First-principles data

With GGA-PBEsol, we obtain for KCuWN2 in P-4m2 a volume of 16.5 Å³/atom.
In the lab, AlF3 (R-3c) shows a volume of 10.92 Å³/atom (diffraction). With DFT-LDA, we obtain for rhombohedral AlF₃ a volume of 10.2 Å³/atom.
Calculations on ordered Sb₂Te₀.₅Se₀.₅ in P3̄m1 (+2.25% uniaxial strain parallel to [0001]) with GGA-PBEsol yield a volume of 29.0 Å³/atom.
With SevenNet-l3i5 (machine-learned potential), we obtain for AgCd2FeTe4 in Cm a volume of 33.7 Å³/atom.